DFT-LDA predicts that LaKO₂ in No. 166 (biaxially strained by +3.6% in the (101̄0) plane) has a mean atomic volume of 18.5 Å³ per atom. Experiment gives unstrained LaKO2 (R-3m) a volume of 18.49 Å³/atom (diffraction).